Computed values

1. rhombohedral RbCd$_{4}$As$_{3}$ in R$\bar{3}$m: DFT (PBE) volume 28.2 Å³ per atom [observed: volume = 26.70 Å³/atom (200 K, diffraction)]
2. TiNi2Si2 in I4/mmm: r2SCAN meta-GGA volume 12.7 Å³ per atom
3. rutile SnO2 in P42/mnm: r²SCANh volume 11.9 Å³ per atom [observed: volume = 11.91 Å³/atom (diffraction)]
4. orthorhombic W$_{2}$ReCo in Cmcm: r2SCAN meta-GGA volume 14.5 Å³ per atom
5. monoclinic Na$_{8}$Pd$_{9}$Pb$_{3}$ in C2/m: r2SCAN meta-GGA volume 21.9 Å³ per atom
6. SrMg2Pd2 in I4/mmm: r2SCAN meta-GGA volume 23.2 Å³ per atom
7. PH3 in R3m: r²SCAN+D4 volume 15.9 Å³ per atom
8. rhombohedral Li$_{2}$CaBeN$_{2}$ in R$\bar{3}$m: r2SCAN meta-GGA volume 11.3 Å³ per atom